Simulation summary

Formula  Space group  Functional  Cell volume per atom [A^3/atom]  measured
CdMnWI7  C2/m  r²SCAN+U+rVV10  35.8  -
CsTlF4  I41/a  r²SCAN  20.2  -
Re4AsP3  R3  r²SCAN  14.6  -
Cs2ThCl6  Fm-3m  r²SCAN+rVV10  33.3  Cs2ThCl6 (P-3m1): volume = 33.68 Å³/atom (diffraction)